DFT results

- Ga₄TeSeS₂, two-dimensional structure, uniaxially strained by +1.5% along a shortest lattice vector, transverse dimensions unchanged: DFT-PBEsol mean nearest-neighbor separation 2.412 Å, vertical distance between the top and bottom atoms 5.006 Å, minimum first-shell coordination distance d_min of Te 2.619 Å, longest Te bond length in the first coordination shell 2.632 Å
- monoclinic Y₄AsN₂Se (P2/m): hybrid DFT (HSE06) average volume per atom 19 A^3/atom
- monoclinic MoPO₅ (C2/c), external pressure of 2 GPa: N12 average volume per atom 12 A^3/atom; vs measured: MoPO5 (Cc) at ambient pressure: volume = 12.23 Å³/atom (300 K, diffraction)
- hexagonal TaRh₃ (P6₃/mmc): MACE-MPA-0 (machine-learned potential) formation energy -0.6 eV atom⁻¹
- trigonal InSiTe₃ (P-31m), +1% equibiaxial strain in (0001), other strain components zero: vdW-DF2 strain energy 1.558 meV atom⁻¹, mean in-plane normal stress in the tension-positive convention 0.679 GPa
- rhombohedral InScZnO₄ (R3m), -1% (0001) biaxial strain: WC average electron effective mass 0.26 m0
- triclinic C₆H₁₂P₂O₈ (P-1): DFT (r2SCAN) computed band gap 2.2 eV
- MgZn5S6 (C222), -3% uniaxial strain along [001]: GW (G0W0 from PBEsol) strong-absorption onset (α = 10 μm⁻¹) 4.765 eV, reflectance at 589 nm 15.74 %, RI at 589 nm 2.316, extinction coefficient at 589 nm 0.000, RI at 193 nm 3.270, extinction coefficient at 193 nm 0.885
- BaAu2 (P6/mmm), on the lattice of BaGe2: PBEsol+SOC D(E) averaged from about 0.2 eV below to about 0.2 eV above EF 0.492 states/eV per atom
- rhombohedral CsBrF₂ (R-3m), lattice fixed to that of RbBrF₂: hybrid DFT (HSE06) computed band gap 4.7 eV
- orthorhombic NTe (Cmcm), initial space group Cmcm: RPA@r2SCAN formation energy 1.0 eV atom⁻¹
- cubic AgTlVF₆ (F-43m), -4.5% (111) biaxial strain: DFT-PBEsol average volume per atom 17 A^3/atom